r2SCAN meta-GGA predicts that CdZn₇Se₂Te₆ (Pmm2) (-0.8% isotropic strain within the (010) plane) (remark: without LO-TO splitting) has a top zone-centre optical mode of 207 cm^-1.

r2SCAN meta-GGA gives AgInSe₂ (P3m1) (remark: without LO-TO splitting) a top zone-centre optical mode of 223 cm^-1. When AgInSe2 (I-42d) is measured, the highest zone-centre phonon is 219 cm⁻¹ (single crystal, polarised far-infrared reflectivity at room temperature).

r2SCAN meta-GGA predicts that Cd₄Zn₂SeS₃Te₂ (C2) (-1.5% isotropic strain within the (001) plane) (remark: without LO-TO splitting) has a top zone-centre optical mode of 291 cm^-1.

optB88-vdW predicts that WC-type NbN ([112̄0], [0001] shear strain component = +3.6%) (remark: without LO-TO splitting) has a top zone-centre optical mode of 547 cm^-1.

DFT (PBEsol) predicts that MgZn₆Te₇ (R3m) (remark: without LO-TO splitting) has a top zone-centre optical mode of 289 cm^-1.

DFT-LDA gives YAgSe₂ (P3̄m1) (remark: without LO-TO splitting) a top zone-centre optical mode of 207 cm^-1.

DFT (PBEsol) gives Pb₂Ge₂STe₃ (R3m) (+3.6% isotropic strain within the (0001) plane) (remark: without LO-TO splitting) a top zone-centre optical mode of 183 cm^-1.

DFT (PBEsol) gives CaZr₂TeO₈ (Cmmm) (+3% biaxial strain in (001), no Poisson relaxation) (remark: without LO-TO splitting) a top zone-centre optical mode of 700 cm^-1.

r²SCAN+D3(BJ) predicts that PdSe2Br2Cl4 (P-1) (at 4 GPa) (remark: without LO-TO splitting) has a top zone-centre optical mode of 398 cm^-1.

PET-MAD-S 1.6 (machine-learned potential) gives V₃SnN (Pm3̄m) (remark: without LO-TO splitting) a top zone-centre optical mode of 641 cm^-1.

DFT (PBEsol) gives YHfAl₆ (P6̄m2) (remark: without LO-TO splitting) a top zone-centre optical mode of 329 cm^-1.

PET-OMAD-S (machine-learned potential) predicts that La2CSe (P63/mmc) (remark: without LO-TO splitting) has a top zone-centre optical mode of 351 cm^-1.

SevenNet-l3i5 (machine-learned potential) gives Pb₅S₃Se₂ (R3̄m) (-1.5% uniaxial strain parallel to [0001]) (remark: without LO-TO splitting) a top zone-centre optical mode of 224 cm^-1.

r2SCAN meta-GGA gives InAl₄As₄Bi (R3m) (remark: without LO-TO splitting) a top zone-centre optical mode of 374 cm^-1.

HSE06 hybrid DFT predicts that ZrInSeS (R3m) (remark: without LO-TO splitting) has a top zone-centre optical mode of 319 cm^-1.

PET-OMAD-S (machine-learned potential) predicts that Ag2ZnSnS4 (I-42m) (+1% biaxial strain in the (110) plane) (remark: without LO-TO splitting) has a top zone-centre optical mode of 325 cm^-1.

PET-MAD-S 1.6 (machine-learned potential) predicts that Mg₂YAg₃ (P4/mmm) (remark: without LO-TO splitting) has a top zone-centre optical mode of 229 cm^-1.

DFT (PBEsol) gives Rh₃Ru (Pm3̄m) (remark: without LO-TO splitting) a top zone-centre optical mode of 222 cm^-1.

DFT-LDA gives SrMg₂H₆ (P3̄1m) (-1.5% isotropic strain within the (112̄0) plane) (remark: without LO-TO splitting) a top zone-centre optical mode of 1369 cm^-1.

rVV10 gives Ti3S2Se4 (P-3m1) (remark: without LO-TO splitting) a top zone-centre optical mode of 343 cm^-1.

BLYP gives CaPbF6 (Fm-3m) (at 4 GPa) (remark: without LO-TO splitting) a top zone-centre optical mode of 582 cm^-1.

r²SCAN+D3(BJ) gives Li₂H₆PtO₆ (P3̄) (-2.25% isotropic strain within the (0001) plane) (remark: without LO-TO splitting) a top zone-centre optical mode of 3576 cm^-1.

MACE-MPA-0 (machine-learned potential) predicts that Ta₃WCo₂ (Fmm2) (remark: without LO-TO splitting) has a top zone-centre optical mode of 227 cm^-1.

HISS predicts that TiMnCoSn (F4̄3m) (remark: without LO-TO splitting) has a top zone-centre optical mode of 305 cm^-1.